First-principles data

At the r2SCAN+U level, Cu3VO3 in P21 shows a mean atomic volume of 12.5 Å^3/atom.

At the r2SCAN level, BaCu$_{4}$O$_{5}$ in I4/mmm shows a mean atomic volume of 14.3 Å^3/atom.

At the r2SCAN level, FeSn$_{2}$Sb in I4$_{1}$/acd shows a mean atomic volume of 23.2 Å^3/atom.

At the r2SCAN+U level, Pb$_{2}$Fe$_{2}$O$_{5}$ in Ima2 shows a mean atomic volume of 14.3 Å^3/atom.

At the r2SCAN level, chromium disilicide in I4/mmm shows a mean atomic volume of 11.6 Å^3/atom. When CrSi2 (P6422) is measured, the volume is 12.02 Å³/atom (diffraction).

According to r2SCAN+rVV10, Ga$_{2}$O$_{2}$(SeO$_{3}$) in P1 has a mean atomic volume of 12.6 Å^3/atom.

According to r2SCAN+rVV10, LiBaAs in P$\bar{6}$m2 has a mean atomic volume of 26.8 Å^3/atom.

At the r2SCAN level, TaMoCrC in P4/nmm shows a mean atomic volume of 13.0 Å^3/atom.

At the r2SCAN+rVV10 level, Sn$_{2}$Ge$_{2}$Sb$_{5}$ in P$\bar{3}$m1 shows a mean atomic volume of 27.0 Å^3/atom.

At the r2SCAN level, Mg$_{2}$O in P$\bar{3}$m1 shows a mean atomic volume of 13.4 Å^3/atom.

According to r2SCAN+U, monoclinic CuO in C2/c has a mean atomic volume of 10.6 Å^3/atom. As measured, it has a volume of 10.13 Å³/atom (diffraction).

According to r2SCAN+rVV10, Na$_{11}$LiCd$_{6}$Ge$_{6}$S$_{24}$ in P1 has a mean atomic volume of 24.5 Å^3/atom.

At the r2SCAN level, Hf$_{6}$Si in I4/mcm (no spin) shows a mean atomic volume of 21.0 Å^3/atom.

At the r2SCAN+rVV10 level, AgNi$_{2}$N$_{4}$F$_{5}$ in I4/mmm shows a mean atomic volume of 14.8 Å^3/atom.

At the r2SCAN level, ordered In$_{0.5}$Al$_{1.5}$O$_{3}$ in P4$_{2}$/mcm shows a mean atomic volume of 10.2 Å^3/atom.

At the HSE06 level, Sr$_{3}$VSb$_{3}$ in C2/m shows a mean atomic volume of 35.5 Å^3/atom.